Task: estimate the r2SCAN+U result for TiNiO$_3$ in C2.
Answer: net magnetic moment μ 0.00 μ_B/atom
Experiment gives TiNiO3 (R-3) a saturation moment per atom of 0.446 μB (in a saturating field, 1.5 K, pulsed-field magnetisation).

Q: What does hybrid DFT (HSE06) give for CuLuCaSe$_3$ in Cmcm?
A: The net magnetic moment μ is 0.00 μ_B/atom.

Task: estimate the DFT (r2SCAN) result for MgGd$_2$GeO$_6$ in P2$_1$/c.
Answer: net magnetic moment μ 0.00 μ_B/atom

Task: estimate the r2SCAN+D4 result for Zr$_3$Te$_4$Cl$_4$ in P3m1.
Answer: net magnetic moment μ 0.00 μ_B/atom

Task: estimate the HSEsol result for CuK$_3$S$_2$ in P4$_2$/mcm.
Answer: net magnetic moment μ 0.00 μ_B/atom

Q: What does DFT (r2SCAN) give for KBaP in F-43m?
A: The net magnetic moment μ is 0.00 μ_B/atom.

Q: What does r2SCAN+rVV10 give for ordered Mg$_{0.5}$Hg$_{0.25}$Zn$_{0.25}$Po in Pmn2$_1$?
A: The net magnetic moment μ is 0.00 μ_B/atom.

Q: What does r2SCAN+rVV10 give for V$_2$MgN$_4$ in P$\bar{3}$m1?
A: The net magnetic moment μ is 0.00 μ_B/atom.